B1 KI by LDA -> static dielectric constant κ 5.0; vs lab value: static permittivity 4.94 (at 1 MHz)
rock-salt RbCl by r2SCAN+rVV10 -> static dielectric constant κ 4.5; vs lab value: static permittivity 4.92 (NaCl type)
zinc-blende AlP (F-43m) by HSEsol -> static dielectric constant κ 9.4; vs lab value: static permittivity 9.83
ZnGa2O4 spinel by r²SCAN -> static dielectric constant κ 10.5; vs lab value: static permittivity 9.8 (spinel, ceramic)
layered perovskite Sr2TiO4 by HSEsol -> static dielectric constant κ 48.0; vs lab value: static permittivity 42 (polycrystal, microwave dielectric measurement)
wolframite-type MnMoO4 by revPBE+D3 (remark: D3 may have made this false) -> static dielectric constant κ 26.3; vs lab value: MnMoO4 (C2/m): static permittivity 9.32 (polycrystal, 97% dense, microwave dielectric measurement)
antifluorite Mg2Ge (Fm-3m) by r2SCAN+D4 -> static dielectric constant κ 19.3; vs lab value: static permittivity 21.7
green phase BaGd2CuO5 by r2SCAN+U, with HSE06's ε∞ -> static dielectric constant κ 19.5; vs lab value: static permittivity 16 (at 11.05 GHz)